## h-Fe3O4 (Cmcm, #63), under 15 GPa pressure
PBEsol results
remark: not the ground state; doubtful
atomic volume: 8 Å³ per atom
experimental value: Fe3O4 (Fd-3m) at ambient pressure: volume 10.58 Å³/atom (293 K, diffraction)

## IrNV3 (Pm-3m, #221)
PBEsol results
N(E) within ~0.2 eV of EF: 0.786 states/eV per atom